Simulation summary

Formula, Symmetry, experiment, Theory, Calculated band gap E_g [eV]
Ca3ZrSi2O9, P21/c, -, HSEsol, 6.36
TlGaTe2 (thallium gallium ditelluride), I4/mcm, band gap = 0.84 eV (thermal gap from electrical transport), vdW-DF-cx, 0.09